Task: estimate the r2SCAN+D3(BJ) result for BiSbSe₃ (Pmn2₁).
Answer: volume 28.2 Å³ per atom

Task: estimate the EAM (force field) result for the (11-20) surface of Ag3Cu2 (R-3m) (11.1 Å film).
Answer: surface energy 1.17 J/m²

Q: What does SevenNet-0 (machine-learned potential) give for perovskite-type CeRh₃B?
A: The volume is 15.3 Å³ per atom.
Experimentally, it has a volume of 14.56 Å³/atom (diffraction).

Q: What does B1WC give for Ag₄Hg₂Sn₂SeS₇ (P1) (remark: doubtful: it includes the strain energy of another functional's geometry)?
A: The energy of mixing from Ag2HgSnSe4 and Ag2HgSnS4 in the Pmn21 structure is -0.750 meV/atom.

Q: What does DFT (r2SCAN) give for Cu substituting for Ag (next to 3 Ga and 6 Sc) in ScAgGa (P31m) (1 in 9)?
A: The substitution energy is -0.23 eV.

Q: What does DFT-PBEsol give for a film, in (010) orientation, of Pb₃Sn₂Se₅ (film thickness ~9 Å, {100}-oriented with respect to the parent cubic axes, Ge in place of the outermost Sn)?
A: The electron affinity is 4.06 eV.

Q: What does DFT (r2SCAN) give for the (112̄0) facet of AlSnO₃ (P3̄1m) (5.0 Å thick)?
A: The mean distance to the nearest neighbour is 1.858 Å, the distance between the film's outermost nuclei is 4.115 Å and the shortest distance between two atoms is 1.770 Å.

Q: What does hybrid DFT (HSE06) give for the (010) facet of α-HfSb₂ (11.2 Å thick) (remark: doubtful: it includes the strain energy of another functional's geometry)?
A: The surface energy is 0.95 J/m².

Q: What does DFT (r2SCAN) give for ScZrRuIn (P4mm)?
A: The calculated gap between filled and empty levels is 0.000 eV.

Task: estimate the HSEsol result for the (110) surface of Rh2ZnGe (P4/mmm) (6.4 Å film).
Answer: calculated band gap 0.00 eV

Task: estimate the MEAM (force field) result for the (100) facet of PtCu₃ (I4/mmm) (3.7 Å thick).
Answer: surface energy 1.61 J/m²

Task: estimate the DFT (r2SCAN) result for Cu₂BiO₄ (I4₁/a) (remark: doubtful).
Answer: formation energy -0.93 eV per atom

Q: What does DFT (r2SCAN) give for the (010) facet of PdAgS₄ (P2/c) (3.9 Å thick)?
A: The surface energy is 0.20 J/m².

Task: estimate the DFT (LDA) result for a sheet of NbOBr2 (P-1) (1 layer).
Answer: electron affinity 5.04 eV

Q: What does DFT-PBEsol give for Na_Zr (18-fold site) in Zr₂Ru₁₂Si₇ (P6̄) (1/4 substitution)?
A: The density of states within about 0.4 eV of the Fermi level is 0.843 states/eV per atom.

Task: estimate the hybrid DFT (HSE06) result for the (001) facet of Ca₂PtAs₂ (C2/m) (9.6 Å thick).
Answer: density of states within about 0.2 eV of the Fermi level 0.386 states/eV per atom

Q: What does hybrid DFT (HSE06) give for the (100) facet of CoPS (Pmn2₁) (13.4 Å thick)?
A: The electron affinity is 4.71 eV.

Task: estimate the DFT-PBEsol result for Ga_C in Sr₂CN₂ClBr (Cm) (with 25% gallium).
Answer: net spin moment of the cell 1 μB and largest spin moment on one atom 0.324 μB

Q: What does r2SCAN+rVV10 give for Ti₂RuNi₂Al₅ (P4/mmm) (remark: doubtful: it includes the strain energy of another functional's geometry)?
A: The formation energy is -0.59 eV per atom.

Task: estimate the TM result for Zn_Al (8-fold site) in NbCo₂Al₃ (P4/mmm) (1/12 substitution) (remark: doubtful: it includes the strain energy of another functional's geometry).
Answer: substitution energy 0.99 eV

Task: estimate the DFT-PBEsol result for YCd₇Se₈ (Fmm2) (short dopant–dopant distance).
Answer: density of states within about 0.4 eV of the Fermi level 0.141 states/eV per atom

Task: estimate the DFT (r2SCAN) result for Na substituting for Rb in Rb2LiCrBr6 (P-3m1) (1 in 6).
Answer: lattice constant a 7.380 Å, lattice constant c 6.417 Å, mean distance from the doped site to its 9 nearest neighbours 3.507 Å and change in volume per atom -0.299 %

Q: What does DFT (r2SCAN) give for Vac_B (q = 0) (site 3 of 3) in CrB₂ (P6₃/mmc) (48-atom host supercell) (remark: doubtful: the cells may be in different spin or electronic states, so their differences needn't come from the stated change)?
A: The density of states within about 0.4 eV of the Fermi level is 0.321 states/eV per atom and the net spin moment of the cell is 2.613 μB.

Task: estimate the r2SCAN-L result for a neutral Pd interstitial in Ti2Pd2InSb (Fdd2) (24-atom cell, from the pure elements) (remark: doubtful: it includes the strain energy of another functional's geometry).
Answer: formation energy 0.10 eV

Task: estimate the PET-OMAD-S (machine-learned potential) result for Ca3RhGa3Ge2 (P-62m).
Answer: formation energy -0.64 eV per atom

Task: estimate the SevenNet-0 (machine-learned potential) result for F_O (site 1 of 4) in K₂PbO₂ (P1̄) (1/16 substitution).
Answer: substitution energy -1.81 eV

Task: estimate the MGGAC result for the (001) facet of CsLiI₂ (Immm) (8.6 Å thick).
Answer: electron affinity 1.19 eV

Task: estimate the DFT (r2SCAN) result for the (100) surface of AgCuIn2Se4 (I-42m) (5.9 Å film).
Answer: surface energy 0.79 J/m²

Q: What does GAM give for HfTa₅W₆ (Immm)?
A: The calculated band gap is 0.00 eV.

Task: estimate the MS-PBEl result for the (001) facet of YbAuIn₂ (Cmcm) (11.3 Å thick) (remark: doubtful: it includes the strain energy of another functional's geometry).
Answer: surface energy 0.98 J/m²

Q: What does hybrid DFT (HSE06) give for Sn substituting for Ti in L12 TiAl3 (Pm-3m) (1 in 8)?
A: The substitution energy is 3.52 eV.

Q: What does DFT (LDA) give for Si_P (site 2 of 2) in Al₃PSb₂ (P3m1) (1/8 substitution) (remark: doubtful: it includes the strain energy of another functional's geometry)?
A: The substitution energy is 1.64 eV.